| Crystal | Symmetry | System | Functional | Remark | Result | measured |
|---|---|---|---|---|---|---|
| ThO2 | I4/mmm | F substituting for O, under -2% of biaxial strain in the (001) plane, 1 in 16 | HSE06+D3(BJ) | - | computed maximum gap around the Fermi energy 5.503 eV; computed energy separation between the highest filled and lowest empty states 0.000 eV; net spin magnetic moment per cell 1 μB; max. atomic spin moment m_s 0.030 μB | undoped ThO2 (Fm-3m): band gap = 5.75 eV |
| zinc-blende InSb | F-43m | (110) surface, 9.4 Å film | DFT (PBE) | - | E_surf 0.35 J/m^2 | - |
| hexagonal La2O3 | P-3m1 | (11-20) surface, 9.8 Å film | DFT (PBE) | doubtful: it includes the strain energy of another functional's geometry | E_surf 0.96 J/m^2 | - |
| LaSbOSe2 | P4/nmm | - | MACE-MPA-0 (machine-learned potential) | - | lowest Γ-point phonon frequency excluding acoustic modes (imaginary reported as negative) -51.81 cm^-1 | - |
| ZnSiO3 | C2/m | (0 0 1) facet, slab thickness = 11.0 Å | DFT (PBEsol) | - | average nearest-neighbor distance 1.769 Å; film thickness t from the outermost nuclear positions 9.734 Å; shortest interatomic distance 1.680 Å | - |
| CdIn2Se4 | I-42m | (1 0 1) facet, slab thickness = 15.5 Å | DFT (PBEsol) | - | E_surf 0.48 J/m^2 | - |
| TiTaC2 | P4/mmm | (1 1 0) facet, slab thickness = 6.6 Å | optB88-vdW | - | DOS within ~0.2 eV of E_F 0.269 states/eV per atom | - |
| Ta5B6 | Cmmm | - | r2SCAN meta-GGA | - | DOS within ~0.4 eV of E_F 0.238 states/eV per atom | - |
| B6N3AsP2 | P31m | - | PET-OMat-S (machine-learned potential) | - | polycrystalline P-wave velocity 10.35 km s⁻¹; v_t (polycrystal) 6.300 km s⁻¹; elastic Debye temperature θ_D 991.0 K | - |
| LaScO3 | P21/m | - | DFT (PBEsol) | - | Sc–neighbour distance averaged over the 7 closest atoms 2.358 Å | - |
| SrAlGe | P-6m2 | neutral Sr vacancy, 24-atom cell | r2SCAN meta-GGA | - | DOS within ~0.4 eV of E_F 0.276 states/eV per atom | - |
| PtSeTe | P3m1 | neutral selenium vacancy, supercell size: 27 atoms, reference: pure elements | DFT (PBE) | doubtful: it includes the strain energy of another functional's geometry | E_form 1.56 eV | - |
| α-AgF2 | Pbca | - | r²SCAN+D3(BJ) | - | DOS within ~0.4 eV of E_F 0.505 states/eV per atom | - |
| CuSe | P4/nmm | 2D sheet, number of layers: 2 | PBE+D3 | - | computed band-gap energy 0.00 eV | - |
| Ga5Al3As8 | P3m1 | - | DFT (PBE) | - | lattice parameter a 4.058 Å; unit cell dimension c 26.71 Å | - |
| wurtzite MgO | - | (10-10) facet, slab thickness = 8.6 Å | DFT (PBEsol) | - | ionization energy 5.50 eV | MgO (Fm-3m): ionisation energy = 9.1 eV (UPS) |
| MnP-type PdGe | - | - | DFT (PBEsol) | - | V/N 15.8 Å³/atom | volume = 15.75 Å³/atom (diffraction) |
| Hf2SnSiO8 | I-4m2 | - | HSE06@PBE | - | computed band-gap energy 5.32 eV | - |
| hcp Ti | - | (11-20) facet, slab thickness = 10.3 Å | AM05 | doubtful: it includes the strain energy of another functional's geometry | E_surf 2.09 J/m^2 | Ti (P63/mmc): mean surface energy = 1.7 J/m² |
| MoVSSe3 | P3m1 | - | PBE+D3(BJ) | - | DOS within ~0.4 eV of E_F 0.335 states/eV per atom; spin polarization around the Fermi energy -26.24 %; max. atomic spin moment m_s 0.757 μB | - |
| HfNCl | R-3m | biaxially strained by +1.6% in the ordered crystal's own (0001) plane | DFT-LDA | - | computed maximum gap around the Fermi energy 2.027 eV; computed energy separation between the highest filled and lowest empty states 2.027 eV | unstrained HfNCl (β, R-3m): band gap = 3.5 eV (indirect, approximate) |
| Mg2Zn3S3Se2 | R3m | (11-20) surface, 3.9 Å film | PW91 | doubtful: it includes the strain energy of another functional's geometry | E_surf 0.41 J/m^2 | - |
| Hf3ZrN4 | P4/mmm | neutral nitrogen vacancy (next to 5 Hf and 1 Zr), periodic cell with 32 atoms | DFT (PBE) | - | DOS within ~0.4 eV of E_F 0.323 states/eV per atom | - |
| TaTiZnSi | Fmmm | - | RPBE | - | DOS within ~0.4 eV of E_F 0.550 states/eV per atom | - |
| Ca2Ni6P5 | I4/mmm | - | DFT (PBEsol) | - | lattice parameter a 3.825 Å; unit cell dimension c 23.59 Å | - |
| RuNiSi2 | P21 | - | MACE-MPA-0+D3(BJ) (machine-learned potential) | without LO-TO splitting | maximum zone-center phonon frequency (no LO-TO splitting) 403 cm^-1 | - |
| Na2Li2B2O5 | P1 | - | DFT (PBE) | doubtful | reciprocal of the direction-averaged inverse hole effective mass 3.578 m₀ | - |
| TaFeP | Pnma | (010) surface, 3.5 Å film | DFT-LDA | doubtful | average nearest-neighbor distance 2.300 Å; film thickness t from the outermost nuclear positions 2.405 Å; shortest interatomic distance 2.265 Å | - |
| SnSSe | P1 | substitutional aluminum impurity at the tin site (next to 5 S and 1 Se), 1 in every 8 substituted | vdW-DF-cx | - | computed maximum gap around the Fermi energy 0.452 eV; computed energy separation between the highest filled and lowest empty states 0.000 eV | SnSSe (alloy, P-3m1): band gap = 1.59 eV (nanostructure, diffuse reflectance) |
| Li3AlGa2O6 | C2/m | - | DFT (PBEsol) | - | V/N 8.6 Å³/atom | - |
| In2Ga4ScAlO12 | P1 | - | DFT (PBEsol) | - | calculated density 5.728 g/cm³; average nearest-neighbor distance 1.917 Å; lattice parameter a 6.188 Å; unit-cell edge length b 6.222 Å; unit cell dimension c 6.971 Å; Al–neighbour distance averaged over the 6 closest atoms 1.975 Å | - |
| CsInO2 | P63/mmc | - | DFT (PBEsol) | - | computed maximum gap around the Fermi energy 2.099 eV; computed energy separation between the highest filled and lowest empty states 2.099 eV | - |